Simulation summary

Ag4Br3Cl (Pm-3m, no. 221), neutral bromine interstitial, 32-atom cell, from the pure elements by PET-OMat-S+D3(BJ) (machine-learned potential) => formation enthalpy 0.57 eV
HfPtSSe3 (Cm, no. 8), 2D sheet, 2 layers by PBE+D3(BJ) (remark: doubtful) => VBM depth below vacuum 5.31 eV
CuSnO2 (P4mm, no. 99), 2D sheet, 2 layers by r²SCAN+D3(BJ) => average nearest-neighbor distance 2.001 angstrom, geometric thickness (center to center of the outermost atoms) 6.035 angstrom, average layer spacing d_avg 4.511 angstrom
GeSiO4 (C2221, no. 20), neutral fluorine interstitial, 24-atom cell by HSE06@PBE => calculated largest gap near E_F 4.925 eV, calculated ε(lowest unoccupied) − ε(highest occupied) 0.917 eV, total spin magnetic moment of the cell 1 μB, largest local magnetic moment (spin contribution) 0.149 μB
FeMn(110) surface (Pm-3m, no. 221), 5.9 Å film by PBEsol => calculated band gap 0.00 eV
HfZrSe4, neutral hafnium-site vacancy in a sheet, 24-atom cell by r²SCAN => geometric thickness (center to center of the outermost atoms) 3.690 angstrom, mean outward NN displacement Δr around the defect -0.126 angstrom, maximum host-atom displacement 0.774 angstrom
ilmenite cadmium metastannate by LDA => cell volume per atom 12.6 A^3/atom
1T-NiTe2 (P-3m1), neutral Ni-on-Te antisite, 27-atom cell by PBE => DOS near E_F (about ±0.4 eV) 0.628 states/eV per atom
Sc2TiSiO7(010) surface (Cm, no. 8), 13.0 Å film by PBEsol => electron affinity (EA) 2.46 eV
Mg2Zn2SiGeS8 (C2/m, no. 12), substitutional indium impurity at the zinc site, 1 in 4 by r²SCAN+D3(BJ)-ATM (remark: doubtful: it includes the strain energy of another functional's geometry) => substitution energy -0.22 eV
Ta2NbC3 (P-3m1), (10-10) surface, 8.2 Å film by PBE => surface energy γ 3.20 J/m^2
Ge7Si (P3m1, no. 156), neutral antisite silicon on the germanium sublattice (site 5 of 7), 32-atom cell by HSE06@PBE => calculated largest gap near E_F 0.712 eV, calculated ε(lowest unoccupied) − ε(highest occupied) 0.712 eV
WMoO6 (P4mm, no. 99), substitutional niobium impurity at the molybdenum site, 1 in 4 by r²SCAN => substitution energy -0.89 eV
SnHgSeTe (Pm, no. 6), substitutional arsenic impurity at the selenium site (next to 1 Hg and 5 Sn), under -1.6% of biaxial strain in the (100) plane ({100} on the underlying tetragonal axes), 25% As by rVV10 => DOS near E_F (about ±0.4 eV) 0.386 states/eV per atom
chalcopyrite copper indium diselenide(110) surface, 8.3 Å film by LDA (remark: doubtful: it includes the strain energy of another functional's geometry) => surface energy γ 0.58 J/m^2
indium bismuthide (InBi), thin (100)-oriented layer, about 12 Å thick, with Sb for the outermost Bi by WC => DOS near E_F (about ±0.2 eV) 0.441 states/eV per atom
Hg2STe(11-20) surface (R3m, no. 160), 8.7 Å film by PET-MAD-S 1.6 (machine-learned potential) => surface energy γ 0.13 J/m^2
VSi(010) surface (Amm2, no. 38), 7.5 Å film by PBE => electron work function 4.09 eV
PtPd3Ge2Si2 (Pm, no. 6) by PBEsol => E_f -0.58 eV atom⁻¹
TiSi (Cmmm), (100) surface, 14.5 Å film by PBE (remark: doubtful: the k-mesh, or the interpolation on it, may be too coarse) => DOS near E_F (about ±0.2 eV) 0.706 states/eV per atom
Ga2AlP3 (P3m1, no. 156), neutral aluminum-site vacancy (site 2 of 2), 48-atom cell by PBEsol => mean outward NN displacement Δr around the defect -0.129 angstrom, maximum host-atom displacement 0.146 angstrom
CsK3Br4 (Im-3m), Se substituting for Br, 12.5% Se by PBE => total spin magnetic moment of the cell 1 μB, largest local magnetic moment (spin contribution) 0.335 μB
α-molybdenum ditelluride, neutral tellurium-site vacancy, 24-atom cell, Mo-rich by MACE-MPA-0 (machine-learned potential) (remark: doubtful: it includes the strain energy of another functional's geometry) => formation enthalpy 1.77 eV
MoSSe (P-3m1, no. 164) by PBE+rVV10L => calculated largest gap near E_F 0.551 eV, calculated ε(lowest unoccupied) − ε(highest occupied) 0.551 eV; vs lab value: MoSSe (P3m1): optical gap = 1.78 eV (film, 1 layer, 0 K, photoluminescence of the neutral exciton)
Sc3AlN4(11-20) surface (R-3m, no. 166), 4.7 Å film by LDA (remark: doubtful: it includes the strain energy of another functional's geometry) => surface energy γ 3.46 J/m^2
cadmium antimonide (CdSb) (Pbca, no. 61), (010)-oriented surface, 8.3 Å film by r²SCAN => surface energy γ 0.40 J/m^2
HZO (HfZrO4) (P21/m, no. 11), neutral oxygen-site vacancy (site 1 of 4), 24-atom cell by PBEsol => calculated largest gap near E_F 2.606 eV, calculated ε(lowest unoccupied) − ε(highest occupied) 0.931 eV
Ga2BAs3(11-20) surface (P3m1, no. 156), 5.8 Å film by PET-OMat-S+D3(BJ) (machine-learned potential) => surface energy γ 0.75 J/m^2
CsRbAgInBr6 (F-43m, no. 216), substitutional magnesium impurity at the silver site, 1 in 4 by LDA (remark: doubtful: it includes the strain energy of another functional's geometry) => substitution energy -2.78 eV
Bi3SbTe6, substitutional tin impurity at the bismuth site (site 2 of 3) in a sheet, 1 in 6 by PBEsol (remark: doubtful: the moment doesn't fit the electron count, so bands are partly filled on this k-mesh) => total spin magnetic moment of the cell 0.777 μB, largest local magnetic moment (spin contribution) 0.083 μB
6H-CdI2 (P3m1), sheet, 2 layers by HSE06 => electron affinity (EA) 3.62 eV
InAlN2 (Cm), neutral In interstitial, 36-atom cell by PBE (remark: doubtful) => total spin magnetic moment of the cell 0.411 μB, largest local magnetic moment (spin contribution) 0.035 μB